Calculated properties

## Au2 Ga1 Rh1 Sc4 (R3̄m)
HSE06 results
minimum optical phonon frequency ω_min at the Γ point (imaginary modes negative): 39.21 cm^-1

## Cu3 Mo4 (Fmmm), on the lattice of Mo4Ag3
HSE06 results
calculated band gap: 0.0 eV

## Bi1 Y1 (Pm3̄m), on the lattice of ScBi
HSE06 results
electronic DOS in a window of about ±0.2 eV centered on the Fermi energy: 0.627 states/eV per atom

## Au1 Pd3 Y2 (P4mm), +1.5% uniaxial strain along [100]
PET-OMat-S (machine-learned potential) results
E_strain: 0.521 meV per atom
uniaxial stress (+ tensile, − compressive): 0.569 GPa

## Gd2Au2In (P4/mbm)
HSE06 results
cell volume per atom: 24 A^3/atom

## Pb6 S5 Se1 (C2/m), -0.8% uniaxial strain along [100]
HSE06 results
largest Se–ligand distance in the first coordination shell: 3.051 Å
mean transverse strain ε_trans: 0.249 %

## Cu1 Hg1 Li1 S4 Si1 (I4̄)
mBEEF results
enthalpy of formation: -0.7 eV atom⁻¹

## As1 Ba2 H1 (P4/nmm)
HSE06 results
enthalpy of formation: -1.0 eV atom⁻¹

## O4 Ta1 Y1 (P4̄m2), at 2.5 GPa
GW (G0W0@LDA) results
calculated E_g^dir: 4.374 eV
experimental value: O4 Ta1 Y1 (C2/c) at ambient pressure: band gap = 5.0 eV (transmittance)

## Co4 Cr3 Fe1 (I4/mmm)
MACE-MPA-0 (machine-learned potential) results
enthalpy of formation: 0.1 eV atom⁻¹

## ordered MgS₀.₅Se₀.₅ (I4̄2d)
PET-OMat-S (machine-learned potential) results
bulk modulus B: 49 GPa

## Ca2 Cu4 Ge3 Sc1 (P4̄m2)
MACE-MPA-0 (machine-learned potential) results
elastic constant C44: 30.29 GPa
Poisson's ratio (Voigt–Reuss–Hill average): 0.296
polycrystalline P-wave velocity: 4.573 km/s
speed of sound (shear waves, polycrystal): 2.459 km/s
Debye temperature Θ_D from the average sound velocity: 308.8 K